Calculated properties

compound, symmetry, system, method, remark, result, measured
In₂GaPBi₂, "I4̄m2, No. 119", -, revTPSS, -, DOS within ~0.2 eV of EF 0.078 states/eV per atom, -
Ti₃Si₂GeN₈, "Cm, No. 8", pressure: 10 GPa, HSE, -, calculated minimum direct band gap 2.313 eV; mh* (harmonic average over directions) 0.766 m₀, -
Li₂HgGeS₃Se, "Cm, No. 8", -, GGA-PBEsol, -, enthalpy of formation -0.73 eV/atom, -
LaMn7O12, Im-3, -, PET-OMat-S (machine-learned potential), -, V/N 10.9 Å³ per atom, -
Ca2PtNi3, R-3m, -, GGA-PBEsol, -, frequency of the lowest Γ-point optical mode (negative values denote imaginary frequencies) 125.9 cm⁻¹, -
ordered In₀.₅Ga₀.₂₅Al₀.₂₅N, "Amm2, No. 38", -1% uniaxial strain parallel to [100], PET-OMat-S+D3(BJ) (machine-learned potential), -, V/N 13.1 Å³ per atom, -
CrFe₃, "R3̄m, No. 166", -, WC, -, net spin moment 1.36 μB/atom, -
Cd₂Pb₃Sn₃S₈, "Pmm2, No. 25", +1.5% uniaxial strain parallel to [100], r²SCAN, -, V/N 24.5 Å³ per atom, -
BaPdF₅, "Immm, No. 71", "biaxial ε∥ = +0.5%, (001) plane", r²SCAN, -, largest Ba–ligand distance in the first coordination shell 2.617 Å; εzz (z normal to the (001) plane) -0.067 %, -
Ge2SSe, Pmc21, -, rev-vdW-DF2, -, mh* (harmonic average over directions) 0.429 m₀, -
ZnIn2PbAs4, I-42m, -, GGA-PBEsol, -, V/N 27.3 Å³ per atom, -
AgCNO, "Pnnm, No. 58", -, r²SCAN, -, crystal density 4.229 g/cc; mean nearest-neighbour distance 1.434 Å; cell length a 6.496 Å; b-axis lattice constant 11.15 Å; length of lattice vector c 3.250 Å; average distance from the O site to its first coordination shell 1.228 Å, -
ordered Ga₀.₇₅Al₀.₂₅P₀.₅Sb₀.₂₅As₀.₂₅, "P1, No. 1", pressure: 1 GPa, r²SCAN, -, mh* (harmonic average over directions) 0.200 m₀, -
Co₂MnGa, "P4/mmm, No. 123", starting from P4/mmm structure 2, r²SCAN, -, elastic constant C12 62.30 GPa; elastic constant C13 143.3 GPa; elastic constant C33 239.0 GPa; elastic constant C44 139.2 GPa; maximum local spin moment 3.162 μ_B; total energy with respect to the P4/mmm structure (form 1) -9.87 meV per atom, "Co2MnGa (L21, Fm-3m): ordered moment 3 μB (for Mn)"
Mo₃PtS₇Te, "Pm, No. 6", +2.4% uniaxial strain parallel to [100], rev-vdW-DF2, -, V/N 20.1 Å³ per atom, -
CaGeO₃ wollastonite, "P1̄, No. 2", "biaxial ε∥ = +2.4%, (001) plane", r²SCAN, -, cell length a 7.495 Å; b-axis lattice constant 7.740 Å; length of lattice vector c 8.022 Å; crystal density 3.559 g/cc; mean nearest-neighbour distance 1.866 Å; d_min(Ge–first shell) 1.712 Å, "CaGeO3 (P-1): a = 7.292 Å (crystal structure refinement, on the paper's own axes); unstrained CaGeO3 (wollastonite type, P-1): density 3.75 g/cm³"
ordered CeCoSn₀.₅Ge₀.₅H, "P4mm, No. 99", -, SevenNet-l3i5 (machine-learned potential), -, enthalpy of formation -0.53 eV/atom, -
GdAu2Si2, P4/nmm, -, GGA-PBEsol, -, V/N 18.4 Å³ per atom, GdAu2Si2 (I4/mmm): volume 18.30 Å³/atom (diffraction)
Ru₂NiSi₂, "P3m1, No. 156", -, MACE-MPA-0 (machine-learned potential), -, elastic constant C11 127.9 GPa; elastic constant C12 162.0 GPa; elastic constant C13 147.8 GPa; elastic constant C33 276.2 GPa; elastic constant C44 87.85 GPa, -
Zr₂Nb₂B₃, "C2/m, No. 12", in the unit cell of Zr₂Nb₂C₃, r²SCAN, -, DOS within ~0.2 eV of EF 0.495 states/eV per atom, -
Cs₂CaSnO₄, "P1̄, No. 2", P2/m atomic arrangement, r²SCAN, -, calculated E_gap 2.58 eV, -
Ag₂NiGeSe₄, "I4̄, No. 82", FM, HISS, doubtful, calculated E_gap 1.54 eV, -
ordered MgS₀.₂₅Se₀.₅Te₀.₂₅, "C222, No. 21", +1.6% uniaxial strain parallel to [001], HSE, -, calculated minimum direct band gap 3.286 eV, -
Ag₂MnSiS₄, "I4̄2m, No. 121", parallel spins, B3LYP, -, calculated E_gap 2.63 eV, -
NiGeF₄, "C2/c, No. 15", pressure: 3 GPa, r²SCAN+rVV10, -, maximum local spin moment 1.740 μ_B, -
tetragonal SrSnO₃, "I4/mcm, No. 140", "(001) biaxial strain, ε∥ = +3%, ε⊥ = 0", r²SCAN, -, electron band mass 0.28 m₀, -
Cd2HgZnS4, Pm, Pm order with 46% unlike pairs, r²SCAN, -, configurational energy relative to the ordered Pm structure containing 62% unlike pairs -1.433 meV per atom, -
AgBiSiSe₄, "C2, No. 5", C2 atomic arrangement, PET-OMAD-S (machine-learned potential), -, maximum zone-centre vibrational frequency of the computational cell 435.7 cm⁻¹; ΔE relative to the I4̄ configuration 15.66 meV per atom, -
C2Cl4N3P, Cmcm, at 1.5 GPa, PET-MAD-S 1.6+D3(BJ) (machine-learned potential), -, V/N 17.6 Å³ per atom, -
Na₅CoSeO₂, "P4/mmm, No. 123", -, AM05+U+SOC, -, maximum local spin moment 1.913 μ_B; largest orbital moment magnitude on any atom 0.009 μ_B, -
ScHfTaO₆, "P3̄1c, No. 163", -, r²SCAN, -, electron band mass 1.20 m₀, -
MnB₂GeO₆, "R3̄, No. 148", opposite spins on successive (101̄1) layers, r²SCAN, -, crystal density 4.444 g/cc; mean nearest-neighbour distance 1.511 Å, -